First-principles data

Crystal & Symmetry & Case & Method & Remark & Result & lab value \\
\hline
LaPtIn & P-62m & - & PBEsol & - & theoretical energy band gap 0.0 eV & band gap = 0 eV (a metal, no gap) \\
Cd2YCP & P4mm & - & r2SCAN & - & E_f -0.1 eV per atom & - \\
In2GaPSb2 & Imm2 & [100], [001] shear strain component = +5.4% & PET-OMat-S (machine-learned potential) & - & min. optical phonon freq. at Γ (imag. as negative) 41.60 cm^-1 & - \\
BaPbCu4O4 & I-4m2 & - & PBEsol & - & average volume per atom 16 A^3/atom & - \\
Cd2FeNi3O8 & R-3m & - & PBE+U & - & E_f -1.2 eV per atom & - \\
normal spinel magnesium aluminum oxide & - & under biaxial strain of -1.5% in the (001) plane & PBEsol & - & theoretical energy band gap 5.3 eV & - \\
Ge2Sb2S5 & Cm & - & HSE06@PBE & - & theoretical energy band gap 0.4 eV & - \\
Pb2HfZrO6 & P4/mmm & - & MACE-MPA-0 (machine-learned potential) & without LO-TO splitting & highest-frequency Γ mode without LO–TO splitting 768 cm^-1 & - \\